- t-ZrO2, uniaxial strain ∥ [110]: +1.5%: PET-OMAD-S (machine-learned potential) mean atomic volume 11.2 A^3/atom [lab value: unstrained ZrO2 (P42/nmc): volume = 11.16 Å³/atom (diffraction)]
- YScGa2N4 (P2/m): PBE theoretical electronic band gap 1.47 eV
- simple cubic Bi (Pm-3m): PW91 density of states within about 0.2 eV of the Fermi energy 0.565 states/eV per atom, avg. Fermi velocity v_F 16.41 10⁵ m/s
- magnesite (MgCO3) (R-3c, No. 167), uniaxial strain ∥ [11-20]: +2.4%: PET-OMat-S (machine-learned potential) E(ε) − E(0) 3.510 meV/atom, σ_uniaxial (tensile > 0) 4.649 GPa
- Ru7Co (Pmmm): PET-OMat-S (machine-learned potential) bulk modulus B 271 GPa
- 1T-TiSe2 (P-3m1): PBE+D3(BJ) density of states within about 0.2 eV of the Fermi energy 0.314 states/eV per atom, avg. Fermi velocity v_F 4.170 10⁵ m/s, modulus of rigidity (Hill average) 31.42 GPa, E_VRH 76.28 GPa, elastic tensor component C11 117.7 GPa, elastic tensor component C12 26.00 GPa [lab value: C11 = 120 GPa (trigonal, single crystal, inelastic neutron scattering), C12 = 42 GPa (trigonal, single crystal, inelastic neutron scattering)]
- CuPtMn2 (F-43m): PBEsol (remark: not the ground state) ΔE_f 0.08 eV per atom
- B2 RuTi: PBEsol ρ 8.758 g cm⁻³, nearest-neighbor distance averaged over all atoms 2.637 Å, unit-cell parameter a 3.045 Å, avg. NN distance at the Ti site (8 neighbors) 2.637 Å [lab value: a = 3.067 Å (B2)]
- Ge3Si3N8 (Pm, No. 6): GLLB-SC hole eff. mass (directional harmonic avg.) 1.409 m0
- Na2O (Pn-3m): r²SCAN lowest zone-centre optic mode frequency (negative when imaginary) -43.41 cm⁻¹
- Sn8Ge7C (F-43m, No. 216): PET-OMat-S (machine-learned potential) lowest zone-centre optic mode frequency (negative when imaginary) 27.94 cm⁻¹
- BaTeF6 (Fdd2, No. 43), uniaxial strain ∥ [010]: +1%: HSE06@PBE theoretical direct gap E_g,dir 7.174 eV
- Zr5CuSn3 (P6_3/mcm, No. 193), -3% strain along the [11-20] axis, no transverse cell relaxation: PBEsol theoretical electronic band gap 0.00 eV
- PtZnGa2 (P-3m1, No. 164): PET-OMAD-S (machine-learned potential) elastic tensor component C11 74.35 GPa, elastic tensor component C12 78.72 GPa, elastic tensor component C13 64.90 GPa, elastic tensor component C33 214.4 GPa, elastic tensor component C44 20.07 GPa
- Ru4GeSi3 (R3, No. 146): PBEsol theoretical direct gap E_g,dir 0.296 eV
- MoO3 (Pna2_1, No. 33), under +2.25% shear between [001] and [010]: LDA m_e* 0.47 m0
- HfZrTiSiO8 (P2), -1% biaxial strain in the (100) plane: LDA E(ε) − E(0) 1.599 meV/atom, ⟨σ_∥⟩ (tension positive) -2.226 GPa
- MnZn3 (P-6m2): PBE (remark: not the ground state) theoretical electronic band gap 0.00 eV
- ZrVSiGe (Pmm2, No. 25): revTPSS (remark: doubtful: it includes the strain energy of another functional's geometry) ΔE_f -0.50 eV per atom
- NaIn3 (Pm-3m): AM05 modulus of rigidity (Hill average) 12.80 GPa, E_VRH 33.79 GPa, elastic tensor component C11 45.55 GPa, elastic tensor component C12 24.18 GPa, elastic tensor component C44 14.44 GPa, ν_VRH 0.320
- Ba2SnTiO6 (P4/mmm), at 6 GPa: MS2 mean atomic volume 13.0 A^3/atom
- cinnabar-type CdTe: PBE mean atomic volume 32.3 A^3/atom [lab value: CdTe (F-43m): volume = 34.01 Å³/atom (diffraction)]
- AgNi (P4/mmm, No. 123), +2.4% strain along the [001] axis, no transverse cell relaxation: PBEsol nearest-neighbor distance averaged over all atoms 2.688 Å, minimum first-shell distance around Ni 2.688 Å, maximum distance from Ni to its first-shell neighbors 2.695 Å
- Ni2InSb (Pmn2_1, No. 31), uniaxial strain ∥ [010]: -0.75%: PET-OMAD-S (machine-learned potential) mean atomic volume 16.1 A^3/atom
- HfCr2N3 (I4/mmm, No. 139): MACE-MPA-0 (machine-learned potential) lowest zone-centre optic mode frequency (negative when imaginary) 83.20 cm⁻¹
- Zr3Ge3N8 (C2, No. 5): r²SCAN unit-cell parameter a 9.646 Å, cell parameter along the b axis 7.554 Å, c-axis lattice parameter 6.793 Å, ρ 5.603 g cm⁻³, nearest-neighbor distance averaged over all atoms 1.890 Å, β (conventional cell) 133.7 deg
- GeSi9 (R3m): AM05 m_e* 0.27 m0
- Au2Ni3Sn2 (Cm, No. 8), -2.4% strain along the [010] axis, no transverse cell relaxation: PET-OMat-S (machine-learned potential) E(ε) − E(0) 4.992 meV/atom, σ_uniaxial (tensile > 0) -4.053 GPa
- Ru4Rh2CoNiAl8 (Cmmm): WC (remark: doubtful: it includes the strain energy of another functional's geometry) ΔE_f -0.76 eV per atom
- B3N2Sb (P-6m2, No. 187): r2SCAN+rVV10 (remark: doubtful: two programs disagree under rev-vdW-DF2) c-axis lattice parameter 20.42 Å
- Ti3Co3Ge2Si (P-6, No. 174), (0001)-plane biaxial strain: +2%: PBEsol perpendicular strain ε_⊥ along the (0001) normal -2.105 %
- ReSnS2Se2 (P3m1, No. 156), under 1.5 GPa pressure: rVV10 density of states within about 0.2 eV of the Fermi energy 0.477 states/eV per atom